Calculated properties

crystal, symmetry, system, method, remark, result, expt.
SnPb4SeTe4, C2/m, "+2% uniaxial strain along [001], other dimensions held", DFT (PBEsol), -, strain energy per atom 2.622 meV/atom; uniaxial stress (tension positive) 1.304 GPa, -
PdPt6Ti, "P4/mmm, No. 123", under 10 GPa, r2SCAN+SOC, -, density of states within about 0.2 eV of the Fermi energy 0.856 states/eV per atom, -
LaScSe3, "Pnma, No. 62", -, HSE06 hybrid DFT, doubtful: it includes the strain energy of another functional's geometry, ΔEf -2.15 eV atom⁻¹, -
ZrNi5As, P4/mmm, -, OFR2, -, ΔEf -0.34 eV atom⁻¹, -
Li3Ni, "P4/mmm, No. 123", -, HSE06 hybrid DFT, doubtful: it relaxed to a cell whose proportions differ from the given one's by over 8%, V/N 14.8 Å³/atom, -
GeHfPdSi, "Pmn21, No. 31", -, PET-MAD-S 1.6 (machine-learned potential), -, ΔEf -0.39 eV atom⁻¹, -
AgAu3In2Y2, "P-4m2, No. 115", -, TM, -, density of states within about 0.4 eV of the Fermi energy 0.379 states/eV per atom; alloy formation enthalpy from the Fm-3m parent compounds YAg2In and YAu2In -5.658 meV/atom, -
CoIrNbRu, "Pmmm, No. 47", (001) in-plane biaxial strain of +1.6%, MACE-MPA-0 (machine-learned potential), -, strain energy per atom 9.032 meV/atom; mean in-plane stress σ∥ (positive = tensile) 6.170 GPa, -
tellurium trioxide, "R-3c, No. 167", (0001) in-plane biaxial strain of +2.4%, r2SCAN meta-GGA, -, a-axis lattice constant 5.054 Å; c 12.87 Å; D_calc 6.144 g cm⁻³; avg. NN distance rNN 1.918 Å; minimum distance from Te to its nearest neighbors 1.918 Å; distance from Te to its farthest first-shell neighbor 1.918 Å, "unstrained TeO3 (R-3c): a = 4.908, c = 13.061 Å (diffraction), density = 5.07 g/cm³"
AsBaFMg, "P4/nmm, No. 129", -, DFT (PBEsol), -, V/N 22.5 Å³/atom, -
InO2Y, "P63/mmc, No. 194", -, SCAN, -, ΔEf -1.87 eV atom⁻¹, -
BaLaO6SrTa, "Cm, No. 8", -, r2SCAN meta-GGA, -, computed electronic band gap 4.24 eV, -